DFT results

According to rVV10, HoPt2 (Fd-3m) has a unit-cell edge length a of 7.745 Å. Measurements on HoPt2 (Fd-3m) find a = 7.586 Å (diffraction).
According to r2SCAN, tetragonal gadolinium dicarbide has a unit-cell edge length a of 3.723 Å and a lattice parameter c of 6.266 Å. Measurements on GdC2 (I4/mmm) find a = 3.718, c = 6.275 Å (diffraction).
At the HSEsol level, calcium difluoride (Fm-3m, #225) shows a unit-cell edge length a of 5.399 Å. In the lab, it shows a = 5.45 Å.
According to rVV10, Hg2SO4 (P2/c) has a unit-cell edge length a of 6.396 Å, a cell length b of 4.447 Å, a lattice parameter c of 8.512 Å and a crystallographic angle β of 92.78 deg. In the lab, it shows a = 6.277, b = 4.429, c = 8.36 Å (single crystal, 295 K, single-crystal X-ray diffraction, on the paper's own axes).
According to HSE06, potassium trihydrogen selenite (Pbcn, #60) has a unit-cell edge length a of 16.454 Å, a cell length b of 6.428 Å and a lattice parameter c of 6.442 Å.
At the HSEsol level, palladium ditelluride (P-3m1, #164) shows a unit-cell edge length a of 4.028 Å and a lattice parameter c of 5.022 Å. In the lab, PdTe2 (P-3m1) shows a = 4.036, c = 5.13 Å (CdI2 type, polycrystal).
According to LAK, YNiGe3 (Cmmm, #65) has a unit-cell edge length a of 4.134 Å, a cell length b of 21.754 Å and a lattice parameter c of 4.140 Å. Experimentally, YNiGe3 (Cmmm) has a = 4.06, b = 21.529, c = 4.063 Å (SmNiGe3-type orthorhombic, powder XRD, on the paper's own axes).
According to vdW-DF3-opt2, B1 baria has a unit-cell edge length a of 5.519 Å. As measured, BaO (Fm-3m) has a = 5.523 Å (face-centred cubic).